Experimentally, LuAuGe (P63mc) has a volume of 19.68 Å³/atom (diffraction).
Q: What does LDA give for LuAuGe (P63mc)?
A: The volume per atom is 19.0 Å^3/atom.

Q: What does r2SCAN give for Li4SbFe3O8 (C2/m)?
A: The highest spin moment of any atom is 3.910 μB.

Task: estimate the PBE result for PdO2 (I41/amd) (uniaxial strain ∥ [001]: -1%).
Answer: avg. transverse strain εT 0.162 %

Experiment gives unstrained PbSe (rocksalt, Fm-3m) a band gap of 0.18 eV (82 K, optical absorption).
Task: estimate the GW (G0W0@PBE) result for rock salt PbSe (uniaxial strain ∥ [111]: -3%).
Answer: theoretical bandgap energy 0.31 eV

Task: estimate the PBEsol result for HfSi2O6 (C222) (-0.8% biaxial strain in the (100) plane) (remark: doubtful).
Answer: direction-averaged hole mass mh (harmonic mean) 2.286 m_0

Task: estimate the WC result for a nanosheet of CsF.
Answer: ionization potential 5.15 eV

Task: estimate the LAK result for Ag5NiSn2 (Pmm2) (uniaxial strain ∥ [001]: +2.4%).
Answer: density of states N(E) averaged over approximately EF ± 0.2 eV 0.376 states/eV per atom and σ_uniaxial (tensile > 0) 1.333 GPa

Q: What does PET-OMat-S (machine-learned potential) give for TaPtS4 (C2/m) (remark: doubtful: it includes the strain energy of another functional's geometry)?
A: The E_form is -0.57 eV atom⁻¹.

When SiO2 (Cc) is measured, a = 18.54, b = 4.99, c = 23.83 Å (X-ray diffraction, on the paper's own axes) and the density is 2.27 g/cm³ (tridymite (monoclinic)).
Q: What does PBEsol give for SiO2 (Cc)?
A: The length of lattice vector a is 5.085 Å, the b lattice parameter is 8.733 Å, the lattice parameter c is 8.384 Å, the density is 2.145 g/cc, the average nearest-neighbour interatomic distance is 1.616 Å and the interaxial angle β in the conventional cell is 91.53 degrees.

Q: What does SevenNet-l3i5 (machine-learned potential) give for TaSbS5 (I4mm)?
A: The E_form is -0.11 eV atom⁻¹.

Q: What does PET-OMat-S (machine-learned potential) give for ordered Ni2Ge0.5Si0.5 (Pmc21)?
A: The volume per atom is 11.4 Å^3/atom.

Q: What does PET-OMat-S (machine-learned potential) give for HfRuTi2O8 (P2) (remark: without LO-TO splitting)?
A: The maximum zone-center phonon frequency (no LO-TO splitting) is 773 cm⁻¹.

Task: estimate the r²SCAN+rVV10 result for KFeHf2O6 (Amm2) (remark: not the ground state; doubtful: it includes the strain energy of another functional's geometry).
Answer: E_form -2.77 eV atom⁻¹

Q: What does PET-OMat-S (machine-learned potential) give for MgLi2Sn (Fm-3m) (remark: without LO-TO splitting)?
A: The maximum zone-center phonon frequency (no LO-TO splitting) is 334 cm⁻¹.

As measured, Rh (Fm-3m) has a bulk modulus of 270 GPa.
Q: What does PBEsol give for Rh (Fm-3m)?
A: The K0 is 298 GPa.

Task: estimate the PBEsol result for CrMnO4 (Cmmm) (uniaxial strain ∥ [100]: -0.75%).
Answer: density of states N(E) averaged over approximately EF ± 0.2 eV 0.348 states/eV per atom, degree of spin polarisation around EF -66.70 %, highest spin moment of any atom 2.141 μB, E_strain 0.778 meV/atom and σ_uniaxial (tensile > 0) -3.575 GPa